Ru2PdNiSiGe3 (Cm)
functional: N12
remark: doubtful: it includes the strain energy of another functional's geometry
formation energy per atom: -0.5 eV/atom

Ti4Co2AgIn4 (P2/m), -1.2% biaxial strain in the (001) plane
functional: PBEsol
mean atomic volume: 17 Å³ per atom

Sn₂CdZnCu₄S₈ (#5), -1% (001) biaxial strain
functional: r²SCAN
strain energy E_s: 1.788 meV/atom
average in-plane normal stress (+ tensile, − compressive): -1.278 GPa

PtFr₂F₆ (#225), with the lattice vectors of Fr₂NiF₆
functional: MN12-SX
calculated direct band gap: 5.506 eV
median photon energy hν for optical transitions: 15.08 eV

In₂PdMg₅ (#139), -0.5% (001) biaxial strain
functional: r²SCAN
strain energy E_s: 0.264 meV/atom
average in-plane normal stress (+ tensile, − compressive): -0.391 GPa

Al₄NP₂Sb (#38)
functional: LAK
calculated bandgap: 0.0 eV

AuIrRh₂Mg₄ (#166)
functional: PBEsol
mean atomic volume: 15 Å³ per atom

MoSiGe (#153), +0.75% (112̄0) biaxial strain
functional: TASK
remark: doubtful: the gap is so narrow that the bands may be crossed or inverted
calculated bandgap: 0.1 eV

β′-RuTa, under 8 GPa pressure
functional: PBEsol
mean atomic volume: 15 Å³ per atom
experiment: RuTa (P4/mmm) at ambient pressure: volume = 15.79 Å³/atom (diffraction)

PdGeS (#29), -0.75% (010) biaxial strain
functional: optPBE-vdW
median photon energy hν for optical transitions: 1.900 eV
strain energy E_s: 1.546 meV/atom
average in-plane normal stress (+ tensile, − compressive): -1.765 GPa

W₂LaSi₂C (#123)
functional: HSE06
density of states within about 0.2 eV of the Fermi energy: 0.260 states/eV per atom

trirutile zinc tantalate
functional: BEEF-vdW
formation energy per atom: -2.6 eV/atom

Ba3ScTi2O9 (P-3m1)
functional: MACE-MPA-0 (machine-learned potential)
elastic modulus C44: 71.78 GPa
Poisson's ratio (Hill): 0.269
longitudinal sound speed in the polycrystalline material: 6.499 km/s
transverse elastic wave velocity in the polycrystal: 3.655 km/s
θ_D from elastic constants: 506.1 K

Co₈W₃Mn (#115)
functional: r²SCAN
mean atomic volume: 12 Å³ per atom

BaLa2Nb2O9 (I4/mmm)
functional: MACE-MPA-0+D3(BJ) (machine-learned potential)
mean atomic volume: 14 Å³ per atom

ordered Mg₀.₆Hg₀.₄S (#119), with the lattice vectors of Mg₃Hg₂Se₅
functional: r²SCAN
compression modulus: 31 GPa